According to r2SCAN meta-GGA, OsNF5 in P-1 has a volume per atom of 15 Å^3/atom.

At the r2SCAN meta-GGA level, double perovskite Sr2CaTeO6 shows a volume per atom of 14 Å^3/atom. Measurements on it find a volume of 13.91 Å³/atom (diffraction).

At the r2SCAN meta-GGA level, RbLi2Br3 in Cmc21 shows a volume per atom of 31 Å^3/atom.

At the r2SCAN+U level, FeTiBr4 in #10 shows a volume per atom of 28 Å^3/atom.